Simulation summary

gallium aluminum nitride (GaAl₂N₃) (I4/mmm), -1.6% biaxial strain in the (001) plane
functional: r2SCAN
calculated band-gap energy: 3.25 eV
expt.: GaAl2N3 (alloy, P63mc): band gap = 4.87 eV (film, optical transmittance and reflectance)

NaAg3Br3I (P4/mmm)
functional: PBEsol
E_f: -0.65 eV per atom

NbNi6Sn (P4/mmm)
functional: HSE06
lowest Γ-point phonon frequency excluding acoustic modes (imaginary reported as negative): 121.5 cm^-1

ScZn2 (P6/mmm)
functional: HSE06
lowest Γ-point phonon frequency excluding acoustic modes (imaginary reported as negative): 114.7 cm^-1

lanthanum hafnium platinum germanide (LaHfPt₂Ge₂) (P-3m1)
functional: PBEsol
average DOS within approximately ±0.2 eV of the Fermi level: 0.465 states/eV per atom
G_Hill: 54.74 GPa
VRH Young's modulus: 144.2 GPa
elastic constant C11: 254.4 GPa
elastic constant C12: 119.9 GPa
elastic constant C13: 81.93 GPa

Ga4PAs2Sb (P-42m)
functional: PBEsol
G_Hill: 40.69 GPa
VRH Young's modulus: 101.6 GPa
elastic constant C11: 106.5 GPa
elastic constant C12: 47.82 GPa
elastic constant C13: 48.04 GPa
elastic constant C33: 106.0 GPa

Ti2Rh4SiGe (Cmmm)
functional: HISS
polycrystalline transverse sound velocity: 3.331 km/s
Debye temperature from elastic constants: 466.1 K

intermetallic TaPt₂ (I4/mmm)
functional: WC
V/N: 16.0 Å³/atom
expt.: TaPt2 (Cmcm): volume = 15.90 Å³/atom (diffraction)